Calculated properties

[PBEsol] HfTiO4 [P21212]: ΔH_f = -3.28 eV/atom; vs expt.: HfTiO4 (orthorhombic alpha-PbO2 type, disordered, Pbcn): formation enthalpy = -2034 kJ/mol (powder, 298 K, oxide-melt solution calorimetry with tabulated oxide enthalpies)
[PBE] NiRu [R-3m]: ΔH_f = 0.16 eV/atom
[PET-MAD-S 1.6+D3(BJ) (machine-learned potential)] HfZrS3Se [Pm, no. 6], free-standing 2D crystal, 1-layer: ΔH_f = -1.73 eV/atom
[MACE-MPA-0 (machine-learned potential)] TiMoTe3Se, free-standing 2D crystal (remark: doubtful: it relaxed to a cell whose proportions differ from the given one's by over 8%): ΔH_f = -0.53 eV/atom
[PBEsol+D3(BJ)] β-SbO2: ΔH_f = -1.31 eV/atom; vs expt.: Sb2O4 (cervantite, Pna21): formation enthalpy = -907.5 kJ/mol (298.15 K)
[MACE-MPA-0 (machine-learned potential)] ZrTiGe2Si2 [P2]: ΔH_f = -0.46 eV/atom
[PBEsol] In2PAs [Pmn21, no. 31]: ΔH_f = -0.19 eV/atom
[r2SCAN] fluorite CaF2 (remark: doubtful: it includes the strain energy of another functional's geometry): ΔH_f = -4.26 eV/atom; vs expt.: formation enthalpy = -1228 kJ/mol (fluorite, 298.15 K)
[PBEsol] Ta4SiC3 [Pm-3m] (remark: doubtful: it includes the strain energy of another functional's geometry): ΔH_f = -0.14 eV/atom
[PBE+D3] Cu2SeBr [R3m, no. 160]: ΔH_f = -0.23 eV/atom
[RPBE] Li2F [P-3m1, no. 164] (remark: doubtful: it includes the strain energy of another functional's geometry): ΔH_f = -1.80 eV/atom
[PBE] AlGaAs2 [P-4m2]: ΔH_f = -0.41 eV/atom
[PBEsol] TaNbC2 [R-3m, no. 166]: ΔH_f = -0.66 eV/atom
[WC] Ga2CO [R3m, no. 160] (remark: doubtful: it includes the strain energy of another functional's geometry): ΔH_f = -0.48 eV/atom
[LDA] Hf2S2SeTe [Pm, no. 6], free-standing 2D crystal, 1-layer (remark: doubtful: it includes the strain energy of another functional's geometry): ΔH_f = -1.32 eV/atom
[r²SCAN+D3(BJ)-ATM] MoReS4 [Pm]: ΔH_f = -0.75 eV/atom
[r2SCAN] TiCo3Al2 [Pmma, no. 51] (remark: doubtful: it includes the strain energy of another functional's geometry): ΔH_f = -0.53 eV/atom
[SevenNet-l3i5 (machine-learned potential)] SnZn3Hf4O12 [Im-3, no. 204]: ΔH_f = -2.57 eV/atom
[PET-OMat-S (machine-learned potential)] Co2NiSn2S2 [C2/m, no. 12]: ΔH_f = -0.36 eV/atom
[PBEsol] SnBiSbTe4 [C2/m, no. 12]: ΔH_f = -0.08 eV/atom
[r²SCAN+D3(BJ)-ATM] Hf3ZrO8 [P1, no. 1]: ΔH_f = -3.80 eV/atom
[PBE] NiAl5 [Cmmm, no. 65]: ΔH_f = -0.15 eV/atom
[PBEsol] ScInN2 [P3m1, no. 156] (remark: doubtful: it includes the strain energy of another functional's geometry): ΔH_f = -0.89 eV/atom
[r2SCAN] SnSiGe2 [Pmn21, no. 31]: ΔH_f = 0.05 eV/atom
[PET-MAD-S 1.6 (machine-learned potential)] AsN [Cmc21, no. 36], free-standing 2D crystal, 1-layer (remark: doubtful: it includes the strain energy of another functional's geometry): ΔH_f = 0.31 eV/atom
[vdW-DF] YScInAlN4 [Pm, no. 6] (remark: doubtful: it includes the strain energy of another functional's geometry): ΔH_f = -1.22 eV/atom
[LDA] Sc6VTe2 [P-62m, no. 189]: ΔH_f = -0.59 eV/atom
[SevenNet-0 (machine-learned potential)] PbSnO2 [P21/m, no. 11], free-standing 2D crystal, 1-layer (remark: doubtful: it includes the strain energy of another functional's geometry): ΔH_f = -1.24 eV/atom
[PW91] SnSiO4 [C2, no. 5] (remark: doubtful: it includes the strain energy of another functional's geometry): ΔH_f = -2.02 eV/atom
[PBE+D3(BJ)] LiBiI4 [Imma, no. 74] (remark: doubtful: it includes the strain energy of another functional's geometry): ΔH_f = -0.99 eV/atom
[PBE] Sc2O3 [R-3c, no. 167] (remark: doubtful: it includes the strain energy of another functional's geometry): ΔH_f = -3.52 eV/atom; vs expt.: Sc2O3 (cubic, Ia-3): formation enthalpy = -1908 kJ/mol (298 K)
[PBE] Sc2InAlN4 [C2/m, no. 12]: ΔH_f = -1.08 eV/atom